Simulation summary

* TaMo₄ [I4/m]: optB88-vdW DOS within ~0.4 eV of EF 0.522 states/eV per atom
* Nb₂S₃Se [P3m1]: r2SCAN+D3(BJ) (remark: doubtful) DOS within ~0.4 eV of EF 0.669 states/eV per atom
* Zr₂CN [Pm]: LAK DOS within ~0.4 eV of EF 0.324 states/eV per atom
* CSi₅ [P3m1], V_Si× defect (site 2 of 5), 24-atom cell: DFT-LDA (remark: doubtful) DOS within ~0.4 eV of EF 0.239 states/eV per atom
* GeSiCSn [P3m1], V_Sn× defect (site 1 of 3), 36-atom cell: SCAN DOS within ~0.4 eV of EF 0.231 states/eV per atom
* WTaCuAl₅ [P4/mmm]: DFT (PBE) (remark: doubtful) DOS within ~0.4 eV of EF 0.357 states/eV per atom
* NbMo₃Se₈ [P6̄m2]: GFN1-xTB (tight binding) DOS within ~0.4 eV of EF 0.263 states/eV per atom
* InGaNAs [P3m1], Si_In defect, 1 in 9: r2SCAN+rVV10 DOS within ~0.4 eV of EF 0.230 states/eV per atom
* Si₄CGe₃ [R3m], Ge_Si× defect (site 3 of 4), 32-atom cell: DFT (r2SCAN) DOS within ~0.4 eV of EF 0.074 states/eV per atom
* LaMn2Si2 [I4/mmm], under -1.5% of biaxial strain in the (001) plane: DFT (PBEsol) DOS within ~0.4 eV of EF 0.673 states/eV per atom, spin polarization ratio near the Fermi energy -11.11 %, largest local spin magnetic moment μ_spin 1.778 Bohr magnetons [experiment: unstrained LaMn2Si2 (I4/mmm): ordered moment 2.4 μB (for Mn, 2 K, neutron diffraction)]
* (112̄0) NiAs-type NiBi surface [P6₃/mmc], 8.2 Å film: DFT (PBEsol) DOS within ~0.4 eV of EF 0.674 states/eV per atom
* HfZrC2 [Pmmn], neutral C vacancy (next to 2 Hf and 4 Zr), 32-atom cell: DFT (PBE) DOS within ~0.4 eV of EF 0.203 states/eV per atom
* TiNi₆Al [P4/mmm], V_Ti× defect, 32-atom cell: DFT (PBE) (remark: doubtful) DOS within ~0.4 eV of EF 0.823 states/eV per atom, spin polarization ratio near the Fermi energy -32.83 %
* Sn₂SiGe₃ [P3m1], In_Sn defect (site 2 of 2), 25% In: DFT-LDA DOS within ~0.4 eV of EF 0.166 states/eV per atom
* NbWSe₃Te [Pm], As_Te defect (next to 3 W), 1 in 4: PBE+D3(BJ) DOS within ~0.4 eV of EF 0.535 states/eV per atom
* Hf₄C₃N [R3̄m], B_C defect (site 2 of 2), 1 in 12: DFT (PBEsol) DOS within ~0.4 eV of EF 0.159 states/eV per atom
* TiTaC₂ [R3̄m], V_Ti× defect, 32-atom cell: DFT (PBEsol) DOS within ~0.4 eV of EF 0.261 states/eV per atom
* TaSi5C6 [P3m1], P substituting for C (site 1 of 6), 16.7% P: DFT (PBE) (remark: doubtful: the average over energy may be far from the value at the Fermi level itself, and can even change the other way) DOS within ~0.4 eV of EF 0.176 states/eV per atom
* Pt₅AgCu₃Al₃ [P2/m], Cu_Al× defect (next to 4 Cu and 8 Pt), 24-atom cell: DFT (PBEsol) DOS within ~0.4 eV of EF 0.241 states/eV per atom
* ZrTiInC [P-6m2], neutral N interstitial, 32-atom cell: LAK DOS within ~0.4 eV of EF 0.325 states/eV per atom
* ZrTiCoSi₂ [I4̄m2], Ta_Ti defect, 11.1% Ta: DFT (PBEsol) DOS within ~0.4 eV of EF 0.859 states/eV per atom, spin polarization ratio near the Fermi energy 17.64 %, net spin magnetic moment per cell 9.243 Bohr magnetons, largest local spin magnetic moment μ_spin 0.758 Bohr magnetons
* Ti₃CN₂ [I4/mmm], V_C× defect, 30-atom cell: DFT (PBEsol) DOS within ~0.4 eV of EF 0.385 states/eV per atom
* Hf₃TiC₂N₂ [P4mm], C_N× defect (next to 5 Hf and 1 Ti), 32-atom cell: DFT (PBE) DOS within ~0.4 eV of EF 0.236 states/eV per atom
* 1T-LiTiS₂: DFT (r2SCAN) DOS within ~0.4 eV of EF 0.447 states/eV per atom
* RuPtO₄ [Cmmm]: DFT (PBE) DOS within ~0.4 eV of EF 0.538 states/eV per atom
* layered LiTiO₂: DFT-LDA DOS within ~0.4 eV of EF 0.405 states/eV per atom
* Co₂Ni₃Si₁₀ [Immm]: SCAN DOS within ~0.4 eV of EF 0.150 states/eV per atom
* Sn₂Si₅ [R3m], V_Si× defect (site 1 of 10), 42-atom cell: DFT (PBEsol) DOS within ~0.4 eV of EF 0.178 states/eV per atom
* WTi4C5 [R-3m], Nb substituting for Ti (site 2 of 2), 8.33% Nb: DFT (PBEsol) DOS within ~0.4 eV of EF 0.277 states/eV per atom
* Ta₂ZrPtSe₈ [C2]: PBE+D3(BJ) DOS within ~0.4 eV of EF 0.514 states/eV per atom
* Y₂AlSi₂ [C2/m], V_Al× defect, 35-atom cell: DFT (r2SCAN) DOS within ~0.4 eV of EF 0.462 states/eV per atom
* Pt₂SSeTe₂ [Pm]: rev-vdW-DF2 DOS within ~0.4 eV of EF 0.340 states/eV per atom